Computed values

Calculations on tetragonal MnKCl3 (space group P4/mbm, no. 127) with PBEsol+DMFT (remark: not the ground state) yield a largest screened d-shell local moment in the paramagnetic phase of 4.865 μB and a highest instantaneous on-site magnetic moment of the d electrons of 4.878 μB. With HSE06 hybrid DFT, we obtain for the (010) surface of IrIn2BiO8 (space group Cmmm) (3.5 Å film) (remark: not the ground state) a calculated band gap of 1.13 eV. When CsBrF6 (R-3) is measured, the volume is 17.48 Å³/atom (diffraction). Calculations on rhombohedral CsBrF6 (space group R-3, no. 148) with DFT (PBEsol) yield a volume of 18.4 Å³ per atom. Calculations on tetragonal ordered PbS0.5Se0.5(001) surface (space group I41/amd, no. 141) (t_film = 9.0 Å) with HSE06 hybrid DFT yield a surface energy σ of 0.24 J/m². With PET-OMat-S (machine-learned potential), we obtain for tetragonal GaZn2Ca3 (space group P4/mmm, no. 123) a minimum optical phonon frequency ω_min at the Γ point (imaginary modes negative) of 79.80 cm^-1. With AM05, we obtain for rhombohedral ordered Cd0.6Hg0.4Se(11-20) surface (space group R3m, no. 160) (t_film = 4.3 Å) a calculated minimum direct band gap of 1.872 eV. With r2SCAN+rVV10, we obtain for tetragonal NiRhMg4 (space group I422, no. 97) a volume of 17.4 Å³ per atom. Calculations on Re_Pb in β-PbO (site fraction 1/16) with DFT-LDA (remark: doubtful: the moment doesn't fit the electron count, so bands are partly filled on this k-mesh) yield a total spin magnetic moment of the cell of 0.703 μB and a highest spin magnetic moment among all atomic sites of 0.157 μB. With r2SCAN+rVV10, we obtain for Zn_Al (site 6 of 6) in trigonal Al6Cu3Co (space group P3m1, no. 156) (site fraction 1/18) a substitution energy of 0.08 eV. With HSE12, we obtain for trigonal ZnCdBeTe3 (space group P3m1, no. 156) a calculated minimum direct band gap of 2.397 eV. Calculations on Zr4Rh4Sb3As (space group P-43m) with DFT-LDA yield a calculated band gap of 1.24 eV. Calculations on a neutral Sn-on-Ge antisite (next to 4 Sn) in Si7Ge3Sn4 (space group P1) (28-atom cell, from the pure elements) with mBEEF (remark: doubtful: it includes the strain energy of another functional's geometry) yield an energy of formation of 0.34 eV. With CAM-B3LYP, we obtain for N_O (site 1 of 3) in monoclinic RuSrP2O8 (space group C2/m, no. 12) (3.12% N substitution) a calculated maximum gap around the Fermi energy of 5.381 eV, a calculated gap between the highest occupied and lowest unoccupied levels of 5.381 eV, a total spin magnetic moment of the cell of 7 μB and a highest spin magnetic moment among all atomic sites of 1.340 μB. Calculations on N_i⁰ in tetragonal Al3AgNi2 (space group P4/mmm, no. 123) (supercell of 24 atoms) with DFT-LDA yield a DOS within ~0.4 eV of E_F of 0.369 states/eV per atom. Calculations on a (001) film of Ba3Au2Ge4 (about 9 Å thick (on the ordered crystal's own axes)) with TM yield a DOS within ~0.2 eV of E_F of 0.697 states/eV per atom. With HSE06 hybrid DFT, we obtain for tetragonal In2ZnPd3 (space group P4/mmm, no. 123) (remark: doubtful: it includes the strain energy of another functional's geometry) a formation energy per atom of -0.70 eV atom⁻¹.